In the lab, Cu2CdGeS4 (orthorhombic wurtzite-like, Pmn21) shows a band gap of 2.05 eV (quoted from earlier experiment).
Task: estimate the HLE17 result for Cu2CdGeS4 in Aem2.
Answer: theoretical band gap 0.9 eV

Task: estimate the HSE06+D3(BJ) result for C3H20N4O10 in Fmm2 (pressurized to 4 GPa).
Answer: theoretical band gap 7.2 eV